Computed values

Within r2SCAN meta-GGA, an O atom (bonded to 2 In and 2 Zn; 3.35 Å from the defect) at an O vacancy holding one H (charge +1; as H on metal; the missing O was bonded to 1 In, 1 Ga and 1 Zn; nearest metals Ga at 1.8 Å, Zn at 2.1 Å, In at 2.4 Å, Zn at 3.0 Å and Ga at 3.5 Å) in amorphous InGaZnO4 (remark: not checked against measurements; a learned potential made the glass; includes a lasting rearrangement of the glass; without the cell's charged background, about 0.2 eV higher per unit of positive charge; with the core hole its sign may differ) is found to have an initial-state O 1s binding-energy shift (relative to its element's mean in the defect-free film) of 0.47 eV and an initial-state O 1s binding-energy shift (relative to the same atom without the defect) of 0.03 eV.

The point defect V$_{\mathrm{Si}}$ in low quartz (SiO$_2$) (charge state -4) was studied in r2SCAN meta-GGA (remark: such values missed their lab check; an unsure alignment), where its initial-state O 1s binding-energy shift from the perfect crystal (one atom 3.5 Å from the defect's centre) equals -4.05 eV, its initial-state O 1s binding-energy shift from the perfect crystal (one atom 4.5 Å from the defect's centre) equals -2.86 eV, its initial-state O 1s binding-energy shift from the perfect crystal (one atom 4.8 Å from the defect's centre, the lower in value of 2 sorts there) equals -5.76 eV, its initial-state O 1s binding-energy shift from the perfect crystal (one atom 4.8 Å from the defect's centre, the higher in value of 2 sorts there) equals -2.57 eV, its initial-state O 1s binding-energy shift from the perfect crystal (one atom 5.7 Å from the defect's centre) equals -3.28 eV and its initial-state O 1s binding-energy shift from the perfect crystal (one atom 5.9 Å from the defect's centre) equals -3.46 eV.

Within optB88-vdW//rev-vdW-DF2, the dissociation of adsorbed CH$_3$CNCH$_2$ into adsorbed CH$_2$CNCH$_2$ and H on the Al/Rh-terminated RhAl(110) surface (remark: the same calculation in rev-vdW-DF2 missed its lab check) is found to have an activation barrier from the adsorbed reactant of 0.70 eV.

Experimentally, YRh2Si2 (I4/mmm) has a = 4.018, c = 9.897 Å (powder, X-ray diffraction). YRh$_2$Si$_2$ [I4/mmm] was studied in r2SCAN meta-GGA, where its lattice constant a equals 4.041 Å and its lattice constant c equals 9.952 Å.

Within r2SCAN meta-GGA, In at the Cu Σ3 (112)[1$\bar{1}$0] symmetric tilt GB (fcc) (one solute per 0.63 nm² of boundary area) (remark: this method missed its lab check) is found to have a segregation energy from a substitutional site in bulk Cu (negative if bound) (most stable site) of -0.37 eV.

Within HSE06 (partly with r2SCAN force constants) + T-matrix and Boltzmann transport, Ge on Si's site in β-Si3N4 [P63/m] (charge -2, Ge relaxed off the site, like an interstitial beside a vacancy, no free-carrier scattering, 1e20 defects/cm³) (remark: the same calculation in r2SCAN missed its lab check on dopants that give free carriers; the defect's scattering is probably a little low; this method makes the pure crystal's conductivity far too high) is found to have a mean phonon-defect scattering rate (2 THz) of 1.2 ns⁻¹, a mean phonon-defect scattering rate (3 THz) of 13 ns⁻¹, a mean phonon-defect scattering rate (4 THz) of 170 ns⁻¹, a mean phonon-defect scattering rate (6 THz) of 140 ns⁻¹, a mean phonon-defect scattering rate (8 THz) of 180 ns⁻¹ and a mean phonon-defect scattering rate (12 THz) of 150 ns⁻¹.

Within r2SCAN+rVV10 on rev-vdW-DF2 geometries, an ordered monolayer of the phosphonic acid C10H6F17O3P (R-PO(OH)2 → RPO3H* + ½ H2, R = 1H,1H,2H,2H-perfluorodecyl) on pristine (110) facet of W (2.83 × 10¹⁴ molecules/cm², 1 per cell) (remark: not checked against measurements) is found to have a reaction energy per molecule (from the uncoated surface and the gas, negative if favourable) of -3.33 eV and a work function of the uncoated surface of 5.03 eV.

MoSi2-type Hf2Cu [I4/mmm] was studied in RPBE + Boltzmann transport with electron-phonon scattering (remark: the same calculation in r2SCAN missed its lab check on Hall coefficients for a constant mean free path), where its ordinary weak-field Hall coefficient at 295 K (negative if electron-like) (field along a) equals 7.47 ×10⁻¹⁰ m³/C, its ordinary weak-field Hall coefficient at 295 K (negative if electron-like) (field along c) equals 1.50 ×10⁻¹⁰ m³/C, its ordinary weak-field Hall coefficient at 295 K (negative if electron-like) (averaged over directions) equals 5.48 ×10⁻¹⁰ m³/C and its phonon-limited Hall mobility at 295 K (from the means over directions) equals 19 cm²/(V s).

monoclinic (P21/c) Hf0.5Zr0.5O2 with Gd on 6.25% of the cation sites and compensating vacancies on 1.56% of the O sites (clamped to the polar phase's (001) plane at -3% biaxial strain, in its own lowest orientation, one quasi-random Hf15Zr15Gd2O63 cell) was studied in r2SCAN meta-GGA (remark: not checked against measurements), where its shortest edge of the pseudocubic cell equals 4.918 Å, its middle edge of the pseudocubic cell equals 5.126 Å and its longest edge of the pseudocubic cell equals 5.476 Å.

Within PBEsol ΔSCF on r2SCAN+rVV10 geometries, an O atom (in C8H10ORu; bonded to C, and to Ru of the surface) of reacted RuCpEt(CO)2 (split into C8H10ORu (on Ru) and CO (on Ru)) on pristine ruthenium (0001) substrate (surface coverage 0.99 nm⁻²) (remark: not checked against measurements; other products may be lower) is found to have a core-level O 1s binding-energy shift (relative to O bonded to C in gaseous RuCpEt(CO)2, after adding the adsorbate-free surface's work function) of -2.17 eV.

Within r2SCAN ΔSCF on r2SCAN+rVV10 geometries, a C atom (in C6H18N3Sn; bonded to 3 H and N; one of 6 alike) of reacted Sn(NMe2)4 (split into C6H18N3Sn (on Si) and C2H6N (on Si)) on bare Si(100) p(2×2) surface with tilted dimers (surface coverage 0.85 nm⁻²) (remark: not checked against measurements; other products may be lower) is found to have a core-level C 1s binding-energy shift (relative to C bonded to 3 H and N in gaseous Sn(NMe2)4) of -0.13 eV, an initial-state part of the C 1s shift (relative to C bonded to 3 H and N in gaseous Sn(NMe2)4) of 1.68 eV and a final-state (screening) part of the C 1s shift (relative to C bonded to 3 H and N in gaseous Sn(NMe2)4) of -1.81 eV.

The point defect Al$_{\mathrm{Hf}}$ in baddeleyite-type HfO$_2$ (charge state +1) was studied in r2SCAN meta-GGA, where its displacement of Al from the lattice site equals 0.46 Å.

a free-standing (11-20) film of 10 cation layers cut from wurtzite (P63mc) AlN (with 1 NH3 taken up on each face per 27 Å² cell) was studied in r2SCAN+rVV10 (remark: not checked against measurements), where its mean cation Bader charge in cation layer 1 (counted from the surface, mean of both faces) equals 2.38 e, its mean cation Bader charge in cation layer 2 (counted from the surface, mean of both faces) equals 2.42 e, its mean cation Bader charge in cation layer 3 (counted from the surface, mean of both faces) equals 2.41 e, its mean cation Bader charge in cation layer 4 (counted from the surface, mean of both faces) equals 2.42 e and its mean cation Bader charge in cation layer 5 (counted from the surface, mean of both faces) equals 2.42 e.

Within r2SCAN on r2SCAN+rVV10 geometries, a surface Si atom (bonded to 4 Ni and Si, and to B of the adsorbate; 0.1 Å above the adsorbate-free surface's top heavy atom) beside reacted B2H6 (split into B2H5 (on Ni and Si) and H (on Si)) on bare (010) surface of NiSi (space group Pnma, b < a and b < c) (surface coverage 0.89 nm⁻²) (remark: the thin slab distorts; the surface is metastable, as it has a lower form; other products may be lower) is found to have a Bader charge of Si (ground state) of 0.71 e and a Bader charge of Si (with the core hole, counting its charge) of -0.48 e.

the elementary step CH$_3$CHCH$_2$* + * → CH$_3$CHCH* + H* on Ir(111) was studied in harmonic transition-state theory on optB88-vdW//rev-vdW-DF2 (remark: the same calculation in rev-vdW-DF2 missed its lab check on barriers), where its log10 of the forward rate constant in s⁻¹ (200 °C) equals 9.9, its log10 of the forward rate constant in s⁻¹ (300 °C) equals 10.4, its log10 of the forward rate constant in s⁻¹ (400 °C) equals 10.7, its log10 of the backward rate constant in s⁻¹ (300 °C, per site at unit coverages) equals 8.2 and its log10 of the reaction probability per collision from the gas (300 °C) equals 0.0.

An O atom (bonded to 2 In and 2 Zn; 2.86 Å from the defect) at interstitial H (charge -1; as H on metal; nearest metals In at 2.0 Å, In at 2.0 Å, Zn at 2.4 Å, Zn at 2.8 Å and In at 3.6 Å) in amorphous InGaZnO_x (In/Ga/Zn molar ratio 5/1/3) was studied in r2SCAN meta-GGA (remark: not checked against measurements; a learned potential made the glass; usually not the lowest form at this charge; without the cell's charged background, about 0.2 eV higher per unit of positive charge; with the core hole its sign may differ), where its initial-state O 1s binding-energy shift (relative to its element's mean in the defect-free film) equals 0.19 eV and its initial-state O 1s binding-energy shift (relative to the same atom without the defect) equals -0.03 eV.